Ag9In2Ga (space group P4/mmm), neutral Ag vacancy (site 4 of 4), 24-atom cell, from the pure elements / PET-OMat-S (machine-learned potential) / defect formation energy 0.42 eV
NbW2Mo3 (space group Cmmm), (010) surface, 14.2 Å film / DFT-r2SCAN / surface energy 4.19 J/m²
orthorhombic La3Al2Sn2 (space group Immm), (010)-oriented surface, 9.1 Å film / DFT-r2SCAN / work function 3.48 eV
Mg6PtIn2 (space group P31m), Zn substituting for Pt, 1 in 6 / DFT-r2SCAN / lattice constant a 8.037 Å / lattice constant c 3.407 Å / mean distance from the doped site to its 11 nearest neighbours 2.910 Å / change in volume per atom 0.348 %
monoclinic Pd2Au6Al (space group C2/m), (100)-oriented surface, 7.0 Å film / DFT-HSE06 / density of states within about 0.2 eV of the Fermi level 0.243 states/eV per atom
monoclinic ordered Cd0.25Zn0.75O (space group P2_1) / DFT-HSE06 / calculated widest gap near the Fermi level 2.000 eV / calculated gap between filled and empty levels 2.000 eV [measured: Cd0.25Zn0.75O (alloy, P63mc): band gap = 2.46 eV (film, near-band-edge luminescence)]
tetragonal Ba2Pt3PdGe4 (space group P-4m2) / DFT-r2SCAN / density of states within about 0.4 eV of the Fermi level 0.512 states/eV per atom
monoclinic LaIn2BiSe4 (space group P2/m), As-on-Se substitution (next to 2 Bi, 3 In and 1 La), 1 in 16 / MACE-MPA-0 (machine-learned potential) / substitution energy 1.14 eV
B3P2As (space group P3m1), neutral B vacancy (next to 1 As and 3 P), 24-atom cell, from the pure elements / N12 / defect formation energy 3.42 eV
orthorhombic ordered In0.125Ga0.875P (space group Amm2), neutral In on the Ga site (site 4 of 4), 32-atom cell / DFT-r2SCAN / calculated widest gap near the Fermi level 1.684 eV / calculated gap between filled and empty levels 1.684 eV
tetragonal MgSc3In2 (space group P4/mmm), (110)-oriented surface, 5.0 Å film / DFT-r2SCAN / work function 4.06 eV
AgCu4Sn (space group F-43m), neutral Cu vacancy, 24-atom cell / DFT-r2SCAN / mean outward shift of the defect site's first shell of neighbours -0.064 Å / largest shift of a host atom 0.092 Å
Rb2MnHgCl6 (space group Fm-3m), (100) surface, 10.8 Å film / DFT-PBEsol (remark: not the ground state) / net moment 0.49 μB per atom
orthorhombic ordered MgSc2Sn0.5Si1.5 (space group Amm2) / DFT-PBEsol / reflectance at 589 nm 52.06 % / refractive index at 589 nm 2.933 / extinction coefficient at 589 nm 3.001 / refractive index at 193 nm 1.258 / extinction coefficient at 193 nm 2.392
WPt2 (space group Cmcm), (001) surface, 9.0 Å film / DFT-r2SCAN / density of states within about 0.2 eV of the Fermi level 0.643 states/eV per atom
Ga3AlPAs3 (space group P3m1), (11-20) surface, 5.9 Å film / AM05 / electron affinity 4.33 eV
monoclinic ordered PtS0.5SeTe0.5 (space group P2_1), sheet, 3 layers / rev-vdW-DF2 / hole mass (harmonic mean over directions) 0.860 m_e
monoclinic K3CaHP2O8 (space group C2/m), N-on-P substitution, 1 in 8 / RS-DDH / calculated widest gap near the Fermi level 8.831 eV / calculated gap between filled and empty levels 8.831 eV
rhombohedral MgLaPd2 (space group R-3m), neutral missing Pd atom, 64-atom cell, from the pure elements / DFT-r2SCAN / defect formation energy 1.48 eV
GdRu2B2 (space group Fddd), (010) surface, 6.7 Å film / DFT-r2SCAN / work function 4.15 eV
orthorhombic V3Cr (space group Immm), (010)-oriented surface, 8.3 Å film / PET-OMat-S (machine-learned potential) / surface energy 2.59 J/m²
monoclinic ordered Cs0.5Rb0.5Ag3Te2 (space group C2/m) / DFT-r2SCAN / transverse speed of sound in a polycrystal 1.168 km/s / elastic Debye temperature 115.0 K
V2Mo2Al3 (space group R-3m), W substituting for Mo, 1 in 8 / DFT-PBEsol / density of states within about 0.4 eV of the Fermi level 0.607 states/eV per atom
tetragonal Ta3W2Mo (space group P4/mmm) / MACE-MPA-0 (machine-learned potential) (remark: without LO-TO splitting) / top optical phonon 215 cm⁻¹
Ta2Pd9Ga (space group P4/mmm) / DFT-PBEsol / density of states within about 0.4 eV of the Fermi level 0.695 states/eV per atom
tetragonal Ca4RhPd3 (space group P4/mmm), neutral missing Pd atom (site 2 of 3), 32-atom cell, from the pure elements / SevenNet-0 (machine-learned potential) / defect formation energy 1.11 eV
trigonal ordered Hg0.25Zn0.75S0.75Te0.25 (space group P3m1), (11-20)-oriented surface, 8.0 Å film / DFT-r2SCAN / ionization potential 5.69 eV
triclinic Fe3Al2Si3 (space group P-1), Nb-on-Al substitution (15-fold site), 1 in 8 / optB86b-vdW / net spin moment of the cell 1.952 μB / largest spin moment on one atom 0.408 μB
TiVNi2SiGe3 (space group C2/m) / DFT-PBEsol / density of states within about 0.4 eV of the Fermi level 0.638 states/eV per atom
orthorhombic WSSe (space group Pmma), neutral missing Se atom, 24-atom cell, from the pure elements / PET-OMat-S+D3(BJ) (machine-learned potential) / defect formation energy 3.24 eV
orthorhombic InGa4Te7 (space group Pmn2_1) / PET-OMat-S (machine-learned potential) / bulk modulus 12 GPa
monoclinic ordered Sn0.0625Ge0.125Si0.8125 (space group Cm), neutral missing Si atom (site 3 of 9), 32-atom cell, from the pure elements / DFT (LDA) (remark: doubtful: it includes the strain energy of another functional's geometry) / defect formation energy 3.33 eV